{"compound": "Zr₄CSb₄", "space_group": "I4/mmm, #139", "method": "DFT (PBE)", "remark": "doubtful: it includes the strain energy of another functional's geometry", "enthalpy of formation [eV per atom]": 0.0}
{"compound": "ordered Ge₀.₂₅Si₀.₇₅", "space_group": "R3m, #160", "method": "DFT (PBE)", "cell volume per atom [Å^3/atom]": 21}
{"compound": "ordered Ba₀.₅Sr₀.₅TiO₃", "space_group": "P4/mmm, #123", "system": "-1.5% (001) biaxial strain", "method": "DFT-LDA", "lattice strain perpendicular to the (001) planes [%]": 0.999}
{"compound": "ordered Sn₀.₄₃₇₅Ge₀.₁₂₅Si₀.₄₃₇₅", "space_group": "P3m1, #156", "method": "PET-MAD-S 1.6 (machine-learned potential)", "G_VRH [GPa]": 28.44, "Young's modulus E in the Hill approximation [GPa]": 73.31, "C11 [GPa]": 96.06, "C12 [GPa]": 36.24, "C13 [GPa]": 34.71, "C33 [GPa]": 118.9}
{"compound": "B2 CoAl", "system": "(001) biaxial strain, ε_∥ = +2%, ε_⊥ = 0", "method": "DFT (PBE)", "remark": "without LO-TO splitting", "highest-frequency Γ mode without LO–TO splitting [cm^-1]": 304}
{"compound": "Ti-Ta compound TiTa", "space_group": "Cmmm, #65", "system": "+1% (001) biaxial strain", "method": "rSCAN", "electronic density of states near the Fermi level (within about 0.2 eV) [states/eV per atom]": 1.725, "average electron speed at the Fermi level [10⁵ m/s]": 3.578, "strain-induced change in total energy [meV/atom]": 2.232, "avg. in-plane stress (+ = tension) [GPa]": 1.893}
{"compound": "ordered Sn₀.₅Ge₀.₅Se₀.₇₅Te₀.₂₅", "space_group": "Pm, #6", "method": "rev-vdW-DF2", "enthalpy of formation [eV per atom]": -0.3}
{"compound": "rubidium copper telluride RbCuTe", "space_group": "P4/nmm, #129", "system": "(001) biaxial strain, ε_∥ = +1%, ε_⊥ = 0", "method": "HSE06 hybrid DFT", "computed min. direct gap [eV]": 1.162}
{"compound": "ordered In₀.₃₇₅Ga₀.₆₂₅Se", "system": "ultrathin sheet, biaxial in-plane strain ε = -1%", "method": "DFT-LDA", "remark": "doubtful", "IP [eV]": 6.0}
{"compound": "Ge₁₁C", "space_group": "P3m1, #156", "method": "MACE-MPA-0 (machine-learned potential)", "remark": "without LO-TO splitting", "highest-frequency Γ mode without LO–TO splitting [cm^-1]": 462}
{"compound": "potassium sodium gold oxide KNa₂AuO₂", "space_group": "Imm2, #44", "method": "DFT (PBE)", "volumetric mass density [g/cm³]": 4.109, "nearest-neighbor distance averaged over all atoms [Å]": 2.261, "cell parameter a [Å]": 3.913, "b-axis length [Å]": 4.496, "lattice parameter c [Å]": 14.43, "average Na-site bond length (first coordination sphere) [Å]": 2.406}
{"compound": "ordered Mg₀.₅Zn₀.₅O", "space_group": "P3m1, #156", "method": "PET-MAD-S 1.6 (machine-learned potential)", "cell volume per atom [Å^3/atom]": 12}
{"compound": "platinum palladium titanium silicide Pt₂PdTiSi₄", "space_group": "Pm, #6", "method": "DFT (PBE)", "average distance from the Ti site to its 10 nearest neighbors [Å]": 2.702}
{"compound": "Si7C4Ge3", "space_group": "Imm2", "system": "-2.4% biaxial strain in the (001) plane", "method": "DFT (PBEsol)", "d_max from C to its first coordination shell [Å]": 1.927, "lattice strain perpendicular to the (001) planes [%]": 2.247}
{"compound": "SnGe3Si2N8", "space_group": "Imm2", "system": "+2% biaxial strain in the (001) plane", "method": "SCAN", "effective mass of electrons [m_e]": 0.22}
{"compound": "ordered Cd₀.₈Hg₀.₂S₀.₂Se₀.₈", "space_group": "R3m, #160", "system": "at 6 GPa", "method": "MACE-MPA-0 (machine-learned potential)", "cell volume per atom [Å^3/atom]": 26}
{"compound": "rock-salt NaBr", "method": "DFT (PBE)", "cell parameter a [Å]": 6.031, "volumetric mass density [g/cm³]": 3.116, "nearest-neighbor distance averaged over all atoms [Å]": 3.015, "measured": "a = 5.97 Å (298 K), density 3.2 g/cm³ (NaCl structure)"}
{"compound": "ZrNBr", "system": "sheet, on the lattice of ZrNCl", "method": "PW91", "electron affinity [eV]": 4.6}
{"compound": "Sc3InGa2N6", "space_group": "C2/m", "system": "C2/m order with 40% unlike pairs", "method": "HSE06 hybrid DFT", "computed band gap [eV]": 2.8}
{"compound": "CuPt-ordered InGaSb2", "space_group": "R3m", "method": "HSE06 hybrid DFT", "remark": "doubtful: it includes the strain energy of another functional's geometry", "relative energy vs. P-4m2 ordering [meV/atom]": 6.790}
{"compound": "nickel tin antimonide NiSnSb₂", "space_group": "R3m, #160", "method": "DFT-LDA", "cell parameter a [Å]": 4.175, "lattice parameter c [Å]": 21.43, "volumetric mass density [g/cm³]": 6.483, "nearest-neighbor distance averaged over all atoms [Å]": 2.520}
{"compound": "3C-SiC", "system": "uniaxially strained by -3% along [110]", "method": "SevenNet-l3i5 (machine-learned potential)", "strain-induced change in total energy [meV/atom]": 9.695, "stress along the uniaxial loading direction (positive for tension) [GPa]": -9.819}
{"compound": "CrTiHfN3", "space_group": "P3m1", "system": "+1% biaxial strain in the (0001) plane", "method": "DFT (PBE)", "lattice strain perpendicular to the (0001) planes [%]": -0.903}
{"compound": "ruthenium nickel silicide RuNiSi₄", "space_group": "C2/m, #12", "method": "DFT (PBEsol)", "remark": "doubtful: it includes the strain energy of another functional's geometry", "enthalpy of formation [eV per atom]": -0.5}
{"compound": "ordered RbI₀.₅Br₀.₅", "space_group": "P4/mmm, #123", "method": "DFT (PBE)", "G_VRH [GPa]": 5.71, "Young's modulus E in the Hill approximation [GPa]": 14.84, "C11 [GPa]": 29.42, "C12 [GPa]": 3.66, "C13 [GPa]": 4.02}
{"compound": "InSbSeTe2", "space_group": "Imm2", "system": "+1.2% biaxial strain in the (001) plane", "method": "DFT (PBEsol)", "cell parameter a [Å]": 4.312, "b-axis length [Å]": 6.127, "lattice parameter c [Å]": 21.80, "volumetric mass density [g/cm³]": 6.581, "nearest-neighbor distance averaged over all atoms [Å]": 2.979, "d_min(In–first shell) [Å]": 2.956}
{"compound": "gallium indium oxide GaInO₃", "space_group": "C2/m, #12", "system": "at 2 GPa", "method": "HSE06@PBE", "computed band gap [eV]": 3.1, "measured": "GaInO3 (β-Ga2O3 type, C2/m) at ambient pressure: band gap 3.3 eV (approximate)"}
{"compound": "ordered Bi₂Te₁.₅S₀.₅Se", "space_group": "Pm, #6", "system": "uniaxially strained by -2% along [001]", "method": "HSE06@PBE", "computed band gap [eV]": 0.8}
{"compound": "TlAlSSe", "space_group": "R3m, #160", "system": "same cell size and shape as TlGaSSe", "method": "DFT (PBEsol)", "nearest-neighbor distance averaged over all atoms [Å]": 2.679, "average distance from the Al site to its 6 nearest neighbors [Å]": 2.526}
{"compound": "ordered YSc₀.₅In₀.₅N₂", "space_group": "Cm, #8", "system": "+1% (001) biaxial strain", "method": "PBE0+D3(BJ)-ATM", "computed min. direct gap [eV]": 2.988}
{"compound": "cubic HfV₂O₇", "space_group": "Pa-3, #205", "method": "DFT (PBEsol)", "cell parameter a [Å]": 8.868, "volumetric mass density [g/cm³]": 3.737, "nearest-neighbor distance averaged over all atoms [Å]": 1.733, "d_min(V–first shell) [Å]": 1.690, "d_max from V to its first coordination shell [Å]": 1.760, "measured": "a = 8.753 Å (diffraction)"}
{"compound": "Cd₃SeTe₂", "space_group": "Imm2, #44", "method": "PET-OMat-S (machine-learned potential)", "bulk modulus B [GPa]": 37}